Computed values

cobalt metagermanate (space group Fdd2, no. 43) by r2SCAN+U (remark: the magnetic order is undecided) => largest atomic moment 2.61 μB, magnetisation 0.66 T, lead of parallel spins over the best other order 0.0 meV per magnetic atom [measured: CoGeO3 (C2/c): ordered moment 2.86 μB (single crystal, for Co, 3 K, single-crystal neutron diffraction)]
Os2 Th1 (space group P63/mmc, no. 194), spin-paired calculation by PBE => volume 19.2 Å³/atom [measured: Os2 Th1 (Fd-3m): volume 19.04 Å³/atom (diffraction)]